DFT results

Experimentally, SiO2 (P42/mnm) has an optical gap of 8.75 eV (single crystal, 290 K, optical absorption threshold). GW (G0W0 from PBE) gives orthorhombic silicon(IV) oxide (SiO2) (C2221) a calculated min. direct gap of 8.788 eV. PBEsol predicts that orthorhombic CrTaS4 (Cmmm) (+1.5% axial strain in the [010] direction) has a cell volume per atom of 19 Å3/atom. PBEsol predicts that trigonal WSiC2 (P3m1) (P3m1 ordering, 12% unlike pairs) has a ΔH_f of 0.2 eV atom⁻¹. PBE predicts that trigonal Ta3Mo3C4 (P3m1) (biaxially strained by -0.8% in the (0001) plane) has a DOS within ~0.4 eV of E_F of 0.477 states/eV per atom, a strain energy per atom of 2.668 meV/atom and a ⟨σ_∥⟩ (tension positive) of -4.064 GPa.